DFT results

derived from HSE06, and from the study of self-trapping (r²SCAN, with the carrier's self-interaction removed), with any spin-orbit correction predicts that KBi5Nb4O18 in Cm has a calculated band gap, with any spin-orbit shift, less the depth of the self-trapped hole's level of 2.62 eV.

r²SCAN+rVV10 predicts that HfZr3S6(010) in C2/m has a surface energy of 0.93 J/m2.

the study of a defect in HSE06 (with r²SCAN's lattice and size correction) gives vanadium incorporated on the Cu sublattice in Cu2ZnSiSe2S2 in C2 a defect's donor level by HSE06, below the conduction-band bottom of 0.38 eV and a defect's deepest level by HSE06, from the nearer band edge of 0.38 eV.

r²SCAN gives Ga2Si2O7 in C2/m a density of 4.47 g/cm³, an energy above competing phases of 60 meV/atom and a cohesive energy of 5.71 eV/atom.

r²SCAN gives Na2Sn2Se3 in P2_1/c a volume of 28.6 Å³/atom.

r²SCAN predicts that Ga2SiTe in P-4m2 has a density of 4.76 g/cm³ and a cohesive energy of 3.34 eV/atom.

Experimentally, Fe0.7Ni0.3 (alloy) has a saturation moment per atom of 2.272 μB (2 K, mean moment, mainly bcc with minor fcc before annealing). r²SCAN gives Fe7Ni3 in P4/mmm a net magnetic moment of 2.14 μB/atom.

r²SCAN gives the (103) surface of LiTi2Al3 in P4/mmm (slab: large) an adsorption energy of O by r2SCAN of -2.827 eV.

r²SCAN gives Hf3CdN(100) in Pm-3m a surface energy of 1.78 J/m2.

In experiments on Nb2N3 (Pnma), the bulk modulus is 300 GPa (compression in a diamond anvil cell). r²SCAN gives Nb2N3 in Pnma a bulk modulus of 327 GPa.

r²SCAN+rVV10 predicts that SiBr2F2 in C2/c has a net magnetic moment of 0.00 μB/atom.

HSE06, as a correction to r²SCAN+rVV10 gives BaCdAsF(102) in P4/nmm an ionisation energy by HSE06 of 3.80 eV and an electron affinity by HSE06 at the most stable face of 2.15 eV.